TM run on Ne (space group Fm-3m), at 4.5 GPa (remark: doubtful) finished: hole eff. mass (directional harmonic avg.) = 3.792 m_e
WC run on Y3CoZn2 (space group No. 123), at 1 GPa finished: DOS spin polarization near EF = -10.49 %, largest atomic spin magnetic moment = 0.755 μB
SCAN run on scandium niobate (space group No. 141) finished: atomic volume = 12.9 Å3/atom
PBEsol run on Sc3Au2Zn2Sn2 (space group No. 8) (remark: without LO-TO splitting) finished: top zone-centre optical mode = 226 cm⁻¹
rev-vdW-DF2 run on HfZrPtS6 (space group No. 156) finished: hole eff. mass (directional harmonic avg.) = 1.014 m_e
HSE06 run on YFeGe2 (space group Cmcm) finished: formation energy per atom = -0.15 eV/atom
PET-OMat-S (machine-learned potential) run on PdGa (space group No. 62) finished: atomic volume = 15.8 Å3/atom; vs observed: PdGa (P213): volume = 14.68 Å³/atom (295 K, diffraction)
WC run on antiperovskite Ca3SnO (space group Pm-3m), +1.5% uniaxial strain along [111] finished: atomic volume = 22.1 Å3/atom; vs observed: unstrained Ca3SnO (Pm-3m): volume = 22.59 Å³/atom (diffraction)